First-principles data

| crystal | symmetry | case | theory | remark | result | experiment |
|---|---|---|---|---|---|---|
| C28H16N2 | C2/c | - | r²SCAN+D3(BJ) | doubtful: the cell isn't fully relaxed | volume per atom 10.0 A^3/atom | volume 10.38 Å³/atom (190 K, diffraction) |
| Cu3Mo | Pmmn | - | PBEsol | - | E_f 0.34 eV per atom | - |
| AuPt5 | Cmmm | - | BEEF-vdW | - | E_f 0.04 eV per atom | - |
| Y6NbO12 | R-3 | - | MACE-MPA-0 (machine-learned potential) | - | lowest q = 0 optical phonon frequency ν_opt (minus sign if imaginary) 102.6 cm-1 | - |
| FeRe3 | P6_3/mmc | - | HSE06 | doubtful | largest atomic spin magnetic moment 3.050 μ_B | - |
| MoV2O8 | Cmm2 | - | HSE06 | - | electron effective mass m* 0.94 m_e | - |
| Hf4S | Pm-3m | - | r2SCAN | - | volume per atom 21.6 A^3/atom | - |
| Ni2PtPd5Co4 | P1 | P1-type order, 35% pairs of dissimilar atoms | PBEsol | - | magnetic moment per atom 0.89 μ_B/atom | - |
| AuInRb2H6 | I4/mmm | - | PET-MAD-S 1.6 (machine-learned potential) | without LO-TO splitting | highest Γ-point phonon frequency 1200 cm-1 | - |
| beta-tantalum heminitride | - | uniaxial [1-100] strain of -1.2% | r2SCAN | - | N(E) within ~0.2 eV of E_F 0.328 states/eV per atom; E(ε) − E(0) 2.136 meV/atom; uniaxial stress (+ tensile, − compressive) -4.320 GPa | - |
| Cu2CdGeSe3Te | Cm | - | r2SCAN | doubtful: the gap is so narrow that the bands may be crossed or inverted | calculated electronic band gap 0.11 eV | - |
| Cu2Pt3Co2 | R3m | - | rMS-RPBEl | - | magnetic moment per atom 0.61 μ_B/atom | - |
| C8H10 | Pbca | - | HSE06+D3 | - | calculated minimum direct band gap 7.088 eV | - |
| FeMnNb | Imma | uniaxial [100] strain of -1% | SOGGA | - | N(E) within ~0.2 eV of E_F 1.296 states/eV per atom | - |
| Al4In2P3Sb3 | P-4m2 | - | PBEsol | - | volume per atom 26.1 A^3/atom | - |
| Pb2AlNbO6 | Fm-3m | - | PBEsol | - | calculated minimum direct band gap 2.607 eV | - |
| Pt4ErSr2Si3 | P-4m2 | ε_biax = -2% in the (001) plane | MACE-MPA-0 (machine-learned potential) | - | volume per atom 20.1 A^3/atom | - |
| xenon | Fm-3m | - | PBEsol+D3(BJ) | - | volume per atom 54.1 A^3/atom | - |
| Sn2WSe6 | P-6m2 | - | r²SCAN+rVV10 | - | E_f -0.19 eV per atom | - |
| SnMgS3 | R-3 | - | LDA | - | electron effective mass m* 0.14 m_e | - |
| Al3Co2Ni | I4/mmm | - | PET-OMat-S (machine-learned potential) | - | E_f -0.61 eV per atom | - |
| RuRb2F6 | P-3m1 | - | PBEsol | - | elastic modulus C13 14.90 GPa; elastic modulus C33 34.49 GPa; elastic modulus C44 8.80 GPa; largest atomic spin magnetic moment 1.256 μ_B; Hill-averaged Poisson ratio 0.313; polycrystalline P-wave velocity 2.997 km/s | - |
| Nb3Mo13 | Amm2 | - | MACE-MPA-0 (machine-learned potential) | - | lowest q = 0 optical phonon frequency ν_opt (minus sign if imaginary) 133.6 cm-1 | - |
| PbGeAs2O8 | C2/m | on the lattice of BaGeAs2O8 | r2SCAN | - | Debye characteristic temperature from elastic data 365.6 K | - |
| 6R-tantalum(IV) selenide | - | ε_biax = -1% in the (0001) plane | HSEsol | - | N(E) within ~0.2 eV of E_F 0.482 states/eV per atom | - |
| CuMgP | P4/nmm | - | r2SCAN | - | elastic modulus C13 74.72 GPa; elastic modulus C33 171.1 GPa; elastic modulus C44 65.90 GPa; Hill-averaged Poisson ratio 0.287; polycrystalline P-wave velocity 6.143 km/s; isotropic aggregate V_S 3.357 km/s | - |
| CsCl-type iron monosilicide | - | - | WC | doubtful: it includes the strain energy of another functional's geometry | ΔE (vs. P213 phase) 14.92 meV/atom | - |
| As3AuO6 | C2/m | at 2 GPa | r2SCAN | - | electron effective mass m* 0.89 m_e | - |
| Nb2AuCuAg4Te8 | I-4m2 | - | MACE-MPA-0+D3(BJ) (machine-learned potential) | - | volume per atom 29.5 A^3/atom | - |
| zirconium titanate | Pmmm | uniaxial [010] strain of +2.4% | rSCAN | - | m_h* (harmonic average over directions) 2.559 m_e | - |
| SnK2As2 | Ibam | uniaxial [010] strain of -0.8% | CHGNet 0.3.0+D3(BJ) (machine-learned potential) | - | volume per atom 31.3 A^3/atom | - |
| chalcopyrite cadmium silicon diarsenide | - | - | SevenNet-l3i5 (machine-learned potential) | - | volume per atom 24.8 A^3/atom | - |